trigonal PbSiC2 (No. 156) by rSCAN -> cell volume per atom 14.1 Å3/atom
rock-salt barium oxide by rigid-ion Morse (force field) -> cell volume per atom 20.8 Å3/atom
tetragonal hafnium oxide (No. 137) by PBEsol -> cell volume per atom 10.9 Å3/atom; vs measured: HfO2 (P21/c): volume 11.53 Å³/atom (diffraction)
cubic YCu (No. 221) by PET-OMAD-S (machine-learned potential) -> cell volume per atom 20.1 Å3/atom
orthorhombic TiNbRu2 (No. 51), (001) in-plane biaxial strain of +1% by PBE -> cell volume per atom 15.4 Å3/atom
Mg2Zn3Se5 (R3m) by MACE-MPA-0 (machine-learned potential) -> cell volume per atom 25.1 Å3/atom
orthorhombic DyHf2Zr (No. 25) by PET-OMat-S (machine-learned potential) -> cell volume per atom 24.4 Å3/atom
tetragonal GeSiO4 (No. 109), +1% uniaxial deformation along [110] by PBEsol -> cell volume per atom 8.7 Å3/atom
orthorhombic Mn3Co3Sn2 (No. 38), (001) in-plane biaxial strain of -3% by PBE -> cell volume per atom 13.4 Å3/atom
2H-SiC (P63mc) by PW91 -> cell volume per atom 10.5 Å3/atom; vs measured: volume 10.34 Å³/atom (diffraction)
tetragonal PtGeO2 (No. 99) by r2SCAN+rVV10 -> cell volume per atom 13.8 Å3/atom
L21 Co2MnGa by r2SCAN -> cell volume per atom 11.5 Å3/atom